According to DFT (PBEsol), monoclinic Ba$_2$O$_8$I$_3$Br (C2) has an E$_{form}$ of -1.1 eV/atom.
According to PET-OMat-S (machine-learned potential), cubic MgZrRhAl (F$\bar{4}$3m) has an E$_{form}$ of -0.6 eV/atom.
According to RPA@r²SCAN, rhombohedral Sc$_2$AsPO$_6$ (R3m) has an E$_{form}$ of -2.7 eV/atom.
At the DFT-LDA level, monoclinic CsRb$_2$Bi$_3$Te$_2$SSe$_3$ (Cm) (remark: doubtful: it includes the strain energy of another functional's geometry) shows an E$_{form}$ of -0.7 eV/atom.
At the rev-vdW-DF2 level, tetragonal PdNi$_2$Al$_3$ (P4/mmm) shows an E$_{form}$ of -0.7 eV/atom.
According to mBEEF, Au2Al2SeS3 (P1) (remark: doubtful: it includes the strain energy of another functional's geometry) has an E$_{form}$ of -0.7 eV/atom.
At the DFT (PBEsol) level, Na2PdH6 (Fm-3m) shows an E$_{form}$ of -0.2 eV/atom.
According to r²SCAN+D3(BJ), triclinic LiTaO$_3$ (P$\bar{1}$) has an E$_{form}$ of -2.9 eV/atom. As measured, LiTaO3 (rhombohedral, R3c) has a formation enthalpy of -1416 kJ/mol (powder, 298 K, oxide melt solution calorimetry with thermochemical cycle).
According to PET-OMat-S (machine-learned potential), LiTaRuGe (F-43m) has an E$_{form}$ of -0.4 eV/atom.
At the DFT (PBEsol) level, La2Al2Se3S (Cm) shows an E$_{form}$ of -1.4 eV/atom.
At the DFT (PBEsol) level, hexagonal HfAuAl (P6$_3$/mmc) shows an E$_{form}$ of -0.6 eV/atom.
At the DFT (PBEsol) level, monoclinic CuGaSeTe (Cc) shows an E$_{form}$ of -0.3 eV/atom.
At the r²SCAN+D3(BJ) level, Ag2HfBr5Cl (Cm) shows an E$_{form}$ of -1.3 eV/atom.
At the DFT-LDA level, monoclinic Pb$_6$S$_5$ (C2/m) (remark: doubtful: it includes the strain energy of another functional's geometry) shows an E$_{form}$ of -0.4 eV/atom.
At the RPA@PBEsol level, tetragonal Ta$_5$Fe (P4/mmm) (remark: doubtful: it includes the strain energy of another functional's geometry) shows an E$_{form}$ of 0.0 eV/atom.
At the OFR2 level, tetragonal IrRh$_2$Pt (I4/mmm) (remark: doubtful: it includes the strain energy of another functional's geometry) shows an E$_{form}$ of 0.0 eV/atom.